Computed values

We ran HSE06 on alpha-PtO2 in P-3m1, #164 and found that its calculated band gap is 2.99 eV. Experimentally, PtO2 (P-3m1) has a band gap of 1.3 eV (film, optical).
We ran r2SCAN on Er1 Ir2 Sc1 in Fm-3m, #225 (remark: 4f levels left out) and found that its calculated band gap is 0.00 eV.
We ran optB86b-vdW on ScCl3 in R-3 and found that its calculated band gap is 3.60 eV.
We ran HSE06+D3 on ordered ZnHf0.5Ti0.5N2 in Pm, #6 and found that its calculated band gap is 2.63 eV.
When Cs1 La1 Se2 in R-3m, #166 is calculated with DD-RSH-CAM with spin-orbit coupling, the calculated band gap is 3.32 eV.
We ran DD-r2SCANH with spin-orbit coupling on Bi1 Na1 O2 in C2/c, #15 and found that its calculated band gap is 2.56 eV.
We ran HSE06 on Ge1 In1 O6 Ta1 in P312, #149 and found that its calculated band gap is 4.42 eV.
When Cl1 O4 Rb1 Te2 in P4/mmm, #123 is calculated with HSE06, the calculated band gap is 1.32 eV.